First-principles data

crystal, symmetry, system, method, volume [Å³/atom], experiment
SrEuC₂O₆, P3m1, -, DFT (r2SCAN), 12.9, -
BiPtCa, F4̄3m, -, DFT (r2SCAN), 25.7, -
Pt5P2, C2/c, no spin, DFT (PBE), 16.8, -
SrSi2O5, C2/c, -, DFT (PBE), 11.0, -
caesium tetrachloromercurate, I4/mmm, -, r2SCAN+rVV10, 34.0, Cs2HgCl4 (Pnma): volume = 35.14 Å³/atom (diffraction)
MoAlFe₂O₆, P1, -, r2SCAN+U, 10.3, -
Cu5Ti2I13, P1, -, r2SCAN+rVV10, 31.3, -
SnPSeS₂, Pc, -, r2SCAN+rVV10, 24.3, -
MnInGaS4, P3m1, -, DFT (r2SCAN), 22.1, -
Ti2TaB6, R-3m, -, DFT (PBE), 8.8, -
Cs₂SiAs₂, Ibam, -, HSEsol, 34.7, volume = 35.06 Å³/atom (diffraction)
Ba2BiNbO6, R-3, -, r2SCAN+rVV10, 15.6, -
InK₃Br₃Cl, Pm3̄m, -, DFT (r2SCAN), 35.0, -
AlH₃TeO₆, P1, -, r2SCAN+rVV10, 9.5, -
AgNO3, Pnma, -, DFT (r2SCAN), 13.1, AgNO3 (Pbca): volume = 12.97 Å³/atom (diffraction)
LiKSi₂O₅, P2₁, -, DFT (PBE), 13.7, "volume = 12.99 Å³/atom (150 K, diffraction)"
NiAgF₆, P1̄, -, r2SCAN+U, 12.3, -
ScFeF₆, Imma, -, r2SCAN+U, 18.7, -
ZnCu₄Zr₂, R3̄m, -, DFT (r2SCAN), 15.2, -
NiTeSe, P3m1, -, r2SCAN+rVV10, 20.1, -
AlMgAgF₆, P4₂/mmc, -, DFT (r2SCAN), 12.1, -
BaAuAs, I41md, -, DFT (r2SCAN), 27.4, -
Hg₄TeI₂, C2, -, rev-vdW-DF2, 33.6, -
"cobalt(II,III) sulfide", C2/m, -, DFT (r2SCAN), 14.6, Co3S4 (Fd-3m): volume = 14.84 Å³/atom (diffraction)
FeBa₄O₅, Cmcm, -, r2SCAN+U, 19.7, -
GdC₆, R3̄m, -, DFT (r2SCAN), 10.5, -
chalcopyrite copper gallium ditelluride, I4̄2d, -, r2SCAN+rVV10, 26.9, -
Gd₃SbO₇, Cmcm, -, DFT (r2SCAN), 13.7, -
Cs₄Sb₂Br₃Cl₉, Amm2, -, HSEsol, 32.5, -
C15 Laves phase Pt₂Ba, -, -, DFT (PBE), 21.6, -
VMn₄O₅, C2/m, -, r2SCAN+U, 10.8, -
HgGaCl4, P-1, -, rev-vdW-DF2, 26.9, -